Simulation summary

crystal  symmetry  measured  functional  mean atomic volume [Å³ per atom]
tetragonal CsPb2F5  I4/mcm  -  r2SCAN  20.6
trigonal Bi2CdO6  P-31m  Bi2CdO6 (P321): volume 13.93 Å³/atom (diffraction)  r2SCAN  14.1
rhombohedral LaUS2  R-3m  -  r2SCAN  23.9
tetragonal Ta2RuPtSn2  P-4m2  -  r2SCAN  19.9